Computed values

Hf2TeOH2Br2 in Pm by rev-vdW-DF2 => calculated band-gap energy 1.16 eV
FeCo2Pt5Ni2 in P2/m by PBEsol+SOC => calculated band-gap energy 0.00 eV
Mg3WAu12 in P4/mmm by GGA-PBEsol => calculated band-gap energy 0.00 eV
NaNbWO6 in P-421m by GLLB-SC => calculated band-gap energy 4.71 eV
C2H12Ga2N2 in P21/c, at 8 GPa by LDA => calculated band-gap energy 3.99 eV
SrLaAgS2Se in Cmcm by HSE => calculated band-gap energy 2.64 eV
BaMgSeSO8 in R3, external pressure of 10 GPa by r²SCAN => calculated band-gap energy 5.21 eV
FeCo3Ni3 in I4mm by GGA-PBEsol => calculated band-gap energy 0.00 eV
CrHf2Pd in Fm-3m by LDA (VWN) => calculated band-gap energy 0.00 eV
Sn4S3Se in Amm2 by GW (G0W0@HSE06) => calculated band-gap energy 0.71 eV [lab value: SnS0.75Se0.25 (alloy, orthorhombic, Pnma): smallest direct gap 1.2 eV (film, UV-Vis transmission)]
ThFe2Si2 in I4/mmm, -3.6% uniaxial strain along [100], other dimensions held by GGA-PBEsol => calculated band-gap energy 0.00 eV
TiCuPt3Al in Amm2 by WC => calculated band-gap energy 0.00 eV